formula & space group & system & theory & remark & result & observed \\
\hline
tetragonal Al2BiLaO6 & I-42m, No. 121 & -0.75% uniaxial strain along [100] & GGA-PBEsol & - & mean atomic volume 10.7 Å3/atom & - \\
cubic ordered In0.75Al0.25P & I-43m, No. 217 & - & GGA-PBEsol & - & density of electronic states g(E) within roughly 0.2 eV on either side of the Fermi level 0.372 states/eV per atom & - \\
Zn5HgS6 & P3m1 & - & PET-OMat-S (machine-learned potential) & - & arithmetic mean of the Voigt and Reuss shear moduli 30.65 GPa; Young's modulus E in the Hill approximation 79.43 GPa; C11 102.4 GPa; C12 45.90 GPa; C13 39.62 GPa; C33 131.0 GPa & - \\
hexagonal ZnV4C3 & P63/mmc, No. 194 & - & WC+SOC & - & calculated VBM–CBM gap 0.00 eV & - \\
rock-salt HfC & Fm-3m, No. 225 & - & GGA-PBE & without LO-TO splitting & top zone-centre optical mode 426 1/cm & - \\
monoclinic V3GeO8 & C2, No. 5 & - & PBE+U & - & mean atomic volume 9.6 Å3/atom & - \\
orthorhombic ScB3N4 & Imm2, No. 44 & at 3 GPa & GFN1-xTB (tight binding) & doubtful: it relaxed to a cell whose proportions differ from the given one's by over 8% & calculated E_g^dir 0.750 eV & - \\
tetragonal YAl5N6 & P4/mmm, No. 123 & - & LDA & - & m_e* 0.12 m0 & - \\
rhombohedral Al2O3 & R3m, No. 160 & +1.5% uniaxial strain along [11-20] & PET-MAD-S 1.6 (machine-learned potential) & - & mean atomic volume 9.1 Å3/atom & unstrained Al2O3 (R-3c): volume = 8.47 Å³/atom (diffraction) \\
cubic CoVSi & F-43m, No. 216 & +1% biaxial strain in the (001) plane & LDA & - & mean atomic volume 12.7 Å3/atom & unstrained CoVSi (Pnma): volume = 12.23 Å³/atom (293 K, diffraction) \\
cubic Cs3AlF6 & Fm-3m & +1% uniaxial strain along [110], other dimensions held & r²SCAN & - & lowest ω_opt(Γ) (< 0 if imaginary) -36.82 1/cm; average ε_∞ 2.197; polarization-averaged long-wavelength refractive index 1.482 & - \\
tetragonal Ga3PSb2 & I-4m2, No. 119 & - & MACE-MPA-0 (machine-learned potential) & - & bulk modulus 56 GPa & - \\
hexagonal MoW2NbS8 & P-6m2, No. 187 & - & GFN1-xTB (tight binding) & doubtful: it relaxed to a cell whose proportions differ from the given one's by over 8%; without LO-TO splitting & top zone-centre optical mode 441 1/cm & - \\
tetragonal NiSi2 & I4/mmm, No. 139 & - & PET-OMat-S (machine-learned potential) & - & mean atomic volume 12.8 Å3/atom & NiSi2 (Fm-3m): volume = 13.17 Å³/atom (diffraction) \\
tetragonal ordered GaP0.4As0.6 & I-4m2, No. 119 & -1% uniaxial strain along [100] & GGA-PBE & - & mean atomic volume 22.4 Å3/atom & - \\
B4N3P & Pmm2 & - & GFN1-xTB (tight binding) & doubtful & hole effective mass m_h* harmonically averaged over directions 0.534 m0 & - \\
tetragonal ordered Mg0.75Zn0.25O & P4/mmm, No. 123 & - & SevenNet-l3i5+D3(BJ) (machine-learned potential) & - & mean atomic volume 9.5 Å3/atom & - \\
Ni3PdGe4 & Pm & +3% shear strain between [001] and [010] & GGA-PBE & - & density of electronic states g(E) within roughly 0.2 eV on either side of the Fermi level 0.357 states/eV per atom; energy difference ΔE with respect to the unstrained lattice 2.506 meV atom⁻¹; shear stress τ 1.784 GPa & - \\
tetragonal ordered InP0.5As0.5 & P-4m2, No. 115 & - & MACE-MPA-0 (machine-learned potential) & without LO-TO splitting & top zone-centre optical mode 288 1/cm & - \\
SnNbTe4 & - & 2D slab & PET-MAD-S 1.6 (machine-learned potential) & - & heat of formation -0.30 eV atom⁻¹ & - \\
huntite-type Fe3LaB4O12 & - & +1.5% biaxial strain in the (0001) plane & r²SCAN & not the ground state & strain perpendicular to the (0001) plane -1.674 % & - \\
rhombohedral Pb2Pd3S2 & R-3m, No. 166 & -1% uniaxial strain along [11-20] & GGA-PBEsol & - & unit-cell parameter a 5.946 angstrom; lattice parameter c 13.85 angstrom; ρ 9.441 g/cm^3; ⟨d_NN⟩ 2.497 angstrom; minimum first-shell distance around Pd 2.334 angstrom; maximum first-shell bond length around palladium 2.336 angstrom & unstrained Pb2Pd3S2 (laflammeite, monoclinic): density = 9.41 g/cm³ (natural mineral, calculated from X-ray cell) \\
trigonal NbTaCN & P3m1, No. 156 & - & LDA & doubtful: it includes the strain energy of another functional's geometry & heat of formation -1.08 eV atom⁻¹ & - \\
CuCo2InO4 & C2/m & - & GGA-PBE & - & density of electronic states g(E) within roughly 0.2 eV on either side of the Fermi level 0.425 states/eV per atom & - \\
trigonal Al3PAsSb & P3m1, No. 156 & -2% uniaxial strain along [11-20] & PET-OMAD-S+D3(BJ) (machine-learned potential) & - & mean atomic volume 23.0 Å3/atom & - \\
rhombohedral SnSi4C3Ge2 & R3m, No. 160 & - & optB88-vdW & - & heat of formation 0.12 eV atom⁻¹ & - \\
hexagonal Al3Cu3Ir2 & P-6m2, No. 187 & - & GGA-PBE & - & mean atomic volume 14.8 Å3/atom & - \\
cubic SnZrBa2O6 & Fm-3m, No. 225 & - & LDA & - & mean atomic volume 13.9 Å3/atom & - \\
Ge3Si3N8 & Pm & - & PBE+D3(BJ) & - & calculated E_g^dir 3.189 eV & - \\
wurtzite InN & P63mc & - & r²SCAN+rVV10 & - & arithmetic mean of the Voigt and Reuss shear moduli 55.61 GPa; Young's modulus E in the Hill approximation 147.6 GPa; C11 223.8 GPa; C12 113.3 GPa; C13 94.28 GPa; C33 230.4 GPa & C12 = 104 GPa (wurtzite, 300 K); InN (P63mc): C11 = 225 GPa (film, grazing-incidence inelastic x-ray scattering), C13 = 108 GPa (film, grazing-incidence inelastic x-ray scattering), C33 = 265 GPa (film, grazing-incidence inelastic x-ray scattering) \\
orthorhombic NiPtFeMn & Pmmm, No. 47 & - & GGA-PBEsol & - & net magnetic moment μ 1.81 μB per atom & - \\
tetragonal AgNaSe & P4/nmm, No. 129 & - & LDA & - & C11 75.60 GPa; C12 32.39 GPa; C13 39.89 GPa; C33 70.60 GPa; C44 -35.96 GPa & - \\